Simulation summary

Q: What does GGA-PBE give for Hf2Ir3Pt3B2 in P4mm?
A: The cell volume per atom is 15 Å³ per atom.

Task: estimate the MACE-MPA-0+D3(BJ) (machine-learned potential) result for cubic bismuth ruthenate in Fd-3m (under biaxial strain of -1.5% in the (110) plane).
Answer: energy relative to the unstrained structure 4.651 meV per atom and direction-averaged in-plane stress σ_ip (positive for tension) -3.957 GPa

Task: estimate the LDA result for a 2D sheet of GST124 (remark: doubtful).
Answer: IP 4.7 eV

Q: What does GGA-PBE give for tetragonal lithium metathioborate in I-42d?
A: The ρ_calc is 2.281 g/cm³, the average distance from each atom to its closest neighbor is 2.064 Å, the cell length a is 5.370 Å, the lattice constant c is 8.266 Å and the average nearest-neighbor distance at the 4-coordinate Li site is 2.422 Å.

In experiments on CoPt (P4/mmm) at ambient pressure, the volume is 13.34 Å³/atom (diffraction).
Task: estimate the MEAM (force field) result for L10 CoPt in P4/mmm (at 4.5 GPa).
Answer: cell volume per atom 13 Å³ per atom

Task: estimate the GGA-PBE result for ZrNb2CN2 in Immm (on the lattice of TaNb2CN2).
Answer: DOS within ~0.2 eV of E_F 0.396 states/eV per atom

Task: estimate the GGA-PBE result for orthorhombic Si4 Ti2 V1 W1 in Pmm2 (-2.25% biaxial strain in (001), no Poisson relaxation).
Answer: average distance from each atom to its closest neighbor 2.524 Å, min. Si–1NN distance 2.480 Å and distance from silicon to the furthest atom in its first coordination sphere 3.053 Å

Task: estimate the GGA-PBE result for monoclinic Cr1 O2 Pt1 in C2/m.
Answer: enthalpy of formation -1.4 eV/atom

Q: What does GGA-PBEsol give for orthorhombic Co8 Ge3 Si1 in Imm2?
A: The cell volume per atom is 11 Å³ per atom.

Task: estimate the GGA-PBEsol result for rhombohedral Bi2 Fe1 O6 Ru1 in R3 (+1.6% [0001] uniaxial strain, lateral dimensions fixed) (remark: doubtful).
Answer: energy relative to the unstrained structure 0.651 meV per atom and uniaxial stress σ (positive in tension) 1.554 GPa

Task: estimate the GGA-PBE result for HfTiO4 in P2/c (+0.5% uniaxial strain along [001]).
Answer: energy relative to the unstrained structure 0.178 meV per atom and uniaxial stress σ (positive in tension) 1.192 GPa

Task: estimate the GGA-PBEsol result for double perovskite Ba2NiMoO6 in Fm-3m (at 4.5 GPa).
Answer: total magnetic moment per atom 0.2 μ_B/atom

Experiment gives Te (P3221) a bulk modulus of 23 GPa (298 K, isothermal).
Q: What does PBE+D3(BJ) give for trigonal Te in P3221?
A: The bulk modulus K is 39 GPa.

Q: What does GGA-PBEsol give for monoclinic Hf1 Si4 Ti3 in Pm (Pm ordering, 30% unlike pairs)?
A: The cell volume per atom is 15 Å³ per atom.

Task: estimate the SevenNet-l3i5 (machine-learned potential) result for TiMo2C3 in P-6m2 (remark: without LO-TO splitting).
Answer: maximum zone-center phonon frequency (no LO-TO splitting) 728 cm-1

When Co4 Si1 Y1 (hexagonal CaCu5-type, P6/mmm) is measured, the saturation moment per atom is 0.4483 μB (powder, 5 K, SQUID magnetisation).
Q: What does GGA-PBE give for hexagonal Co4 Si1 Y1 in P-6m2?
A: The total magnetic moment per atom is 0.7 μ_B/atom.

Q: What does LAK give for orthorhombic Hf1 Mo2 Ti1 W2 in Imm2?
A: The DOS within ~0.2 eV of E_F is 0.415 states/eV per atom.

Task: estimate the LDA result for monoclinic C4 Ta3 V1 in C2/m (R-3m atomic arrangement).
Answer: DOS within ~0.4 eV of E_F 0.382 states/eV per atom

Q: What does GGA-PBEsol give for hexagonal Ag1 Cu1 Li2 S2 in P-6m2 (at the lattice parameters of NaLi2CuS2)?
A: The average distance from each atom to its closest neighbor is 2.558 Å and the average nearest-neighbor distance at the 3-coordinate Ag site is 2.420 Å.

In the lab, BaSi2 (P6/mmm) shows a volume of 26.87 Å³/atom (diffraction).
Task: estimate the r²SCAN result for BaSi2 in P6/mmm.
Answer: cell volume per atom 25 Å³ per atom

Q: What does GGA-PBEsol give for Cs2ClBr in P4/mmm (-1.5% biaxial strain in the (001) plane)?
A: The cell length a is 5.790 Å, the lattice constant c is 4.192 Å, the ρ_calc is 4.505 g/cm³, the average distance from each atom to its closest neighbor is 3.574 Å, the min. Cl–1NN distance is 3.574 Å and the distance from chlorine to the furthest atom in its first coordination sphere is 3.574 Å.

Task: estimate the GFN1-xTB (tight binding) result for rhombohedral Cl1 Cu2 I1 in R-3m.
Answer: lowest zone-center optical phonon frequency (negative if imaginary) 86.95 cm-1

Task: estimate the PET-MAD-S 1.6 (machine-learned potential) result for Li2RuAl in F-43m.
Answer: cell volume per atom 13 Å³ per atom

Task: estimate the GGA-PBE result for monoclinic La1 N4 Sr2 Ta1 in C2/m.
Answer: enthalpy of formation -1.0 eV/atom